Calculated properties

Calculations on demicheleite-(I) (BiSI) (start: PBE) with G0W0 from PBE yield a smallest direct G0W0 gap (PBE starting point) of 2.50 eV and a PBE-based G0W0 lowest direct band gap minus fundamental band gap of 0.01 eV. Measurements on it find a smallest direct gap of 1.63 eV (room-temperature photoluminescence peak).